Simulation summary

monoclinic Mo₂WSe₆ (Cm, No. 8) was studied in HSE06+D3, where its theoretical electronic band gap equals 1.5 eV.
monoclinic ZnMoO₄ (zinc molybdate) (P2/c, No. 13) was studied in HSE06 hybrid DFT, where its theoretical direct band gap equals 3.772 eV. Experiment gives it a band gap of 3.17 eV (powder, diffuse reflectance).
Within r2SCAN meta-GGA, rhombohedral Y₂InC (R-3m, No. 166) is found to have a theoretical density of 5.522 g/cm³, a mean NN distance of 2.717 angstrom, a unit cell dimension a of 3.613 angstrom, a unit cell dimension c of 24.31 angstrom and a mean distance between the carbon site and the 6 closest atoms of 2.485 angstrom.
Within r2SCAN+rVV10, rhombohedral ordered Ge₀.₅Si₅.₅C (R3m, No. 160) is found to have a cell volume per atom of 17 Å³/atom.
orthorhombic ordered Cs₀.₅Rb₀.₅LiHgS₂ (Cmm2, No. 35) was studied in AM05, where its electron effective mass equals 0.53 mₑ.
Within LAK, TiPdIn (P63/mmc) is found to have a theoretical electronic band gap of 0.0 eV.
Within DFT (PBEsol), monoclinic ordered Cs₀.₄Li₀.₆I (C2/m, No. 12) is found to have a theoretical electronic band gap of 3.8 eV.
Cu2In (Cmcm) was studied in DFT-LDA, where its density of states N(E) averaged over approximately EF ± 0.2 eV equals 0.271 states/eV per atom.
Within HSE06+D3, monoclinic HfCl₂IBr (Pc, No. 7) is found to have a theoretical electronic band gap of 3.8 eV.
BaGa2O4 (Ama2) was studied in MACE-MPA-0 (machine-learned potential), where its formation energy from the elements equals -2.4 eV/atom.
orthorhombic ScGe₂ (scandium digermanide) (Cmcm, No. 63) (+2.4% uniaxial strain parallel to [001]) was studied in r2SCAN meta-GGA (remark: without LO-TO splitting), where its highest optical phonon frequency at Γ equals 263 1/cm.
Within DFT (PBEsol), tetragonal TiAuZn₂ (P4/mmm, No. 123) is found to have a bulk elastic modulus of 131 GPa.
Within N12, trigonal ordered Hg₀.₂₅Zn₀.₇₅Se₀.₅Te₀.₅ (P3m1, No. 156) is found to have a formation energy from the elements of -0.4 eV/atom.
hexagonal ordered EuCuSi₀.₅Ge₀.₅ (P-6m2, No. 187) (at the lattice parameters of Ca₂Cu₂SiGe) was studied in HSE06 hybrid DFT (remark: doubtful: it relaxed to a cell whose proportions differ from the given one's by over 8%), where its theoretical electronic band gap equals 0.0 eV.
Within r2SCAN meta-GGA, rhombohedral ordered SnS₁.₇₅Se₀.₂₅ (R3m, No. 160) (remark: without LO-TO splitting) is found to have a highest optical phonon frequency at Γ of 319 1/cm.
Within DFT-LDA, triclinic BiSbS₂Br₂ (P-1, No. 2) is found to have a reciprocal of the direction-averaged inverse hole effective mass of 0.997 mₑ, a VRH shear modulus G of 15.55 GPa, a Hill-averaged Young's modulus of 40.11 GPa, a highest zone-center phonon frequency of the computed cell of 305.3 1/cm and a Voigt-Reuss-Hill Poisson ratio ν_VRH of 0.290.